With SevenNet-l3i5 (machine-learned potential), we obtain for AsNiSe (space group P213, #198) a volume per atom of 16.8 Å^3/atom. Measurements on AsNiSe (P213) find a volume of 16.66 Å³/atom (diffraction).
Calculations on Hf3S4Se2 (space group P-3m1, #164) (+2% biaxial strain in the (0001) plane) with PBE+D3(BJ) yield a strain perpendicular to the (0001) plane of -0.823 %.
Calculations on Pb3ZrSn2O9 (space group Pmm2) (+1% biaxial strain in the (001) plane) with r2SCAN yield a volume per atom of 14.2 Å^3/atom.
With TPSS, we obtain for S2V3 (space group R32, #155) an average DOS within approximately ±0.2 eV of the Fermi level of 1.168 states/eV per atom.
Calculations on Cr4N (space group P-43m, #215) with PET-OMat-S (machine-learned potential) (remark: without LO-TO splitting) yield a highest phonon wavenumber at q = 0 (without LO–TO splitting) of 590 cm⁻¹.
With PBE, we obtain for Br2PPb2Rb (space group P-6m2, #187) (+2% biaxial strain in the (0001) plane, other dimensions held) (remark: without LO-TO splitting) a highest phonon wavenumber at q = 0 (without LO–TO splitting) of 183 cm⁻¹.
With PBEsol, we obtain for CoRuSi6Ti (space group I4mm, #107) a calculated energy gap of 0.00 eV.
With PBE, we obtain for CrTi6C4Al (space group P-6m2) (-0.5% biaxial strain in the (0001) plane) a volume per atom of 12.4 Å^3/atom.
Calculations on delta-WN (space group P-6m2) (on the lattice of WC) with PBEsol (remark: without LO-TO splitting) yield a highest phonon wavenumber at q = 0 (without LO–TO splitting) of 476 cm⁻¹.
Calculations on AlCu2InSe4 (space group P-3m1, #164) (+2.25% uniaxial strain along [11-20]) with PBE yield a strain averaged over the two transverse directions of -0.558 %.
Calculations on rock salt CZr with PET-MAD-S 1.6 (machine-learned potential) yield a Hill shear modulus of 155.4 GPa, a Hill Young's modulus EH of 374.0 GPa, an elastic stiffness coefficient c11 of 450.6 GPa, an elastic stiffness coefficient c12 of 90.10 GPa, an elastic stiffness coefficient c44 of 140.7 GPa and a Hill-averaged Poisson ratio of 0.203. In experiments on it, the shear modulus is 172 GPa (single crystal, 298 K, carbon-deficient, C/Zr 0.89-0.94), the Young's modulus is 402 GPa, the C11 is 470 GPa (rock salt (B1)), the C12 is 98.7 GPa (rock salt, single crystal), the C44 is 160 GPa (rock salt (B1)) and the Poisson's ratio is 0.19 (cubic).
With r2SCAN, we obtain for Ni2AgCuPd2 (space group Amm2) a calculated energy gap of 0.00 eV.
With r2SCAN, we obtain for HfO6Sr2Zr (space group P4/mmm, #123) (at 4 GPa) an average electron effective mass of 0.50 m_0.
Calculations on ScSe2Tl (space group R-3m, #166) (-3.6% uniaxial strain along [0001], other dimensions held) with PBE yield an energy relative to the unstrained structure of 9.230 meV/atom and an axial stress under uniaxial loading (tensile positive) of -3.160 GPa.
With PBEsol, we obtain for Ge3Si7Sn4 (space group R3m, #160) an average DOS within approximately ±0.4 eV of the Fermi level of 0.133 states/eV per atom.
Calculations on GeHfN8Si4 (space group I-4, #82) (+1.5% uniaxial strain along [001], other dimensions held) with PBE yield an average electron effective mass of 0.53 m_0.